Computed values

Calculations on Ru2CoSn [Fm-3m] with rev-vdW-DF2 yield a density of states N(E) averaged over approximately E_F ± 0.2 eV of 1.677 states/eV per atom, a Fermi-surface average of v_F of 1.915 10⁵ m/s, a spin polarization P close to the Fermi level of -17.52 %, a G_Hill of 68.84 GPa, a polycrystalline Young's modulus (Hill) of 185.2 GPa and an elastic tensor component C11 of 259.7 GPa.
With DFT (PBE), we obtain for Nb2WMoO8 [C2/m] (+2.4% biaxial strain in (100), no Poisson relaxation) a density of states N(E) averaged over approximately E_F ± 0.4 eV of 0.465 states/eV per atom, a spin polarization P close to the Fermi level of -5.40 %, a maximum spin magnetic moment on a single atom of 0.762 μ_B, an elastic strain energy of 19.57 meV/atom and an average in-plane normal stress (+ tensile, − compressive) of 10.61 GPa.
With rSCAN, we obtain for CdGe2Te3 [P-3m1] (remark: doubtful) a density of states N(E) averaged over approximately E_F ± 0.2 eV of 0.065 states/eV per atom.
Calculations on MoAg [Cmmm] (uniaxial ε_[100] = +2.4%, ε_⊥ = 0) with DFT (PBEsol) yield a density of states N(E) averaged over approximately E_F ± 0.2 eV of 0.684 states/eV per atom, a Fermi-surface average of v_F of 5.759 10⁵ m/s, an elastic strain energy of 6.391 meV/atom and a longitudinal stress in uniaxial tension (+) or compression (−) of 5.187 GPa.
Calculations on Ba3CaTa2O9 [P-3m1] with DFT-LDA yield a theoretical min. direct gap of 3.389 eV.
Calculations on Zn2STe [R3m] (under biaxial strain of -1.6% in the (0001) plane) with Stillinger-Weber (force field) yield a minimum optical phonon frequency ω_min at the Γ point (imaginary modes negative) of 84.45 cm^-1.
Calculations on GeSi7 [Pmm2] (strained +4.5% in shear between [100] and [010]) with DFT (PBE) yield a theoretical min. direct gap of 0.505 eV.
Calculations on Cd3Zn2S4Se [R3m] with revPBE+D3(BJ) yield a minimum optical phonon frequency ω_min at the Γ point (imaginary modes negative) of 23.29 cm^-1.
With GW (G0W0@PBE), we obtain for AsSbSTe2 [R3m] (under an applied pressure of 4 GPa) (remark: doubtful: the step to a band edge, which was taken from another method's bands, may not hold here) a theoretical min. direct gap of 0.189 eV.
Calculations on PtAgCuGa [Pmmm] with r2SCAN meta-GGA yield a density of states N(E) averaged over approximately E_F ± 0.2 eV of 0.367 states/eV per atom and a Fermi-surface average of v_F of 7.333 10⁵ m/s.
With DFT (PBEsol), we obtain for TiSi [P63/mmc] an E_form of -0.41 eV atom⁻¹. In the lab, TiSi (Pnma) shows a formation enthalpy of -145 kJ/mol (direct reaction calorimetry).
With DFT (PBEsol), we obtain for monoclinic NaOH an elastic Debye temperature θ_D of 379.1 K.
With DFT (PBE), we obtain for FeCoNi2B4 [Pm] an atomic volume of 7.9 Å³ per atom.
Calculations on Co3Fe [Pm-3m] with DFT (PBE) yield a density of states N(E) averaged over approximately E_F ± 0.2 eV of 1.023 states/eV per atom, a Fermi-surface average of v_F of 3.395 10⁵ m/s, a spin polarization P close to the Fermi level of -64.69 %, a G_Hill of 86.23 GPa, a polycrystalline Young's modulus (Hill) of 226.4 GPa and an elastic tensor component C11 of 264.3 GPa.
With DFT-LDA, we obtain for ZnTiWO6 [Cm] (uniaxial ε_[100] = +2%, ε_⊥ = 0) a mean distance to the closest neighbouring atom of 1.827 Å, a distance from oxygen to the closest atom in its first coordination shell of 1.753 Å and a maximum first-shell O–neighbour separation r_max of 2.158 Å.
Calculations on Fe2Co2PtNi [P4/mmm] with DFT (PBEsol) yield a theoretical energy band gap of 0.00 eV.
With DFT (PBE), we obtain for RhCuAl2 [P4mm] (under biaxial strain of +1% in the (001) plane) an atomic volume of 14.2 Å³ per atom.
With DFT (PBE), we obtain for GeSiO4 [Cmmm] an atomic volume of 9.0 Å³ per atom.
With DFT-LDA, we obtain for In4Te2SeS [P3m1] (-4.5% biaxial strain in (0001), no Poisson relaxation) (remark: doubtful: the gap is so narrow that the bands may be inverted) an electron band mass of 0.06 m_0.
With PBE+D4, we obtain for Te-I an atomic volume of 32.7 Å³ per atom. In experiments on it, the volume is 33.77 Å³/atom (diffraction).
Calculations on TaNb3N4 [P-6m2] with MACE-MPA-0 (machine-learned potential) yield an atomic volume of 10.9 Å³ per atom.
Calculations on CoPdNi2Ge4 [Pm] with PET-OMat-S (machine-learned potential) yield an atomic volume of 14.3 Å³ per atom.
Calculations on Pb2TiVS6 [Pmm2] (under biaxial strain of +1.6% in the (001) plane) with HSE06 hybrid DFT yield a net spin moment of 0.10 Bohr magnetons per atom.
With r2SCAN meta-GGA, we obtain for δ′-NbN [P63/mmc] (uniaxial strain ε = -0.8% along [1-100]) an atomic volume of 10.8 Å³ per atom. Measurements on unstrained NbN (P63/mmc) find a volume of 10.55 Å³/atom (diffraction).